Simulation summary

formula, symmetry, system, observed, method, remark, E_f [eV/atom]
1T-platinum ditelluride, -, -, formation enthalpy -14 kcal/mol (298 K), revPBE, doubtful: it includes the strain energy of another functional's geometry, -0.34
monoclinic Hf2ZrTiO8, "P2/m, No. 10", -, -, optB88-vdW, doubtful: it includes the strain energy of another functional's geometry, -3.68
orthorhombic Th3Co3SnPb2, "Amm2, No. 38", -, -, PET-OMat-S (machine-learned potential), -, -0.35
hexagonal lanthanum oxysulphide, -, -, "formation enthalpy -1724 kJ/mol (powder, average of compiled experimental values)", PBE+D3, doubtful: it includes the strain energy of another functional's geometry, -3.18
WMoN2, Imm2, -, -, DFT (PBEsol), doubtful: it includes the strain energy of another functional's geometry, -0.63
monoclinic Hf3GeO8, "C2/m, No. 12", -, -, SevenNet-0 (machine-learned potential), -, -3.05
monoclinic Sc3B5AsP7, "Pm, No. 6", -, -, DFT (PBEsol), -, -0.39
monoclinic PtNiO4, "C2/m, No. 12", -, -, DFT-LDA, doubtful: it includes the strain energy of another functional's geometry, -0.85
orthorhombic PdNiGeSi, "Pmm2, No. 25", -, -, PET-OMat-S (machine-learned potential), -, -0.33
cubic Ge7C, "P-43m, No. 215", -, -, PET-OMAD-S (machine-learned potential), -, 0.26
tetragonal Li2TaNbO6, "I4mm, No. 107", -, -, DFT (PBEsol), -, -2.65
ZrTiMoN3, Pm, -, -, DFT (PBE), -, -1.21
Al2PBr, -, atomically thin sheet, -, SevenNet-l3i5 (machine-learned potential), -, -0.43
monoclinic YSc2InGa2N6, "Cm, No. 8", -, -, r2SCAN meta-GGA, -, -1.01
Ti2TaNbB8, Pmmm, -, -, SevenNet-0 (machine-learned potential), -, -0.95
orthorhombic CoPtGeSi, "Pmc21, No. 26", -, -, r2SCAN meta-GGA, -, -0.44